DFT results

TiNiSi₂ (space group No. 47), on the lattice of TiPtSi2; DFT-PBEsol; net moment: 0.00 μB/atom
KNaCdSnS₄ (space group No. 82); PET-OMat-S (machine-learned potential); bulk modulus: 23 GPa
C₂₇H₂₂N₂O (space group No. 2); rVV10; volume: 8.9 Å³/atom; vs lab value: volume = 9.21 Å³/atom (110 K, diffraction)
ordered Mo₀.₅W₀.₅S₂ (space group No. 187); rev-vdW-DF2; volume: 17.9 Å³/atom
Ge₃Sn₂Se₂Te₃ (space group No. 12); DFT-PBEsol (remark: without LO-TO splitting); top optical phonon: 147 cm-1
MnPb₃S₂Te₂ (space group No. 166); revTPSS; largest spin moment on one atom: 4.383 μB
Zr₂ZnAl (space group No. 123); SevenNet-l3i5 (machine-learned potential) (remark: doubtful: it relaxed to a cell whose proportions differ from the given one's by over 8%); volume: 18.9 Å³/atom
InBiSe₂ (space group No. 160); rSCAN; mean electron mass: 0.23 m_e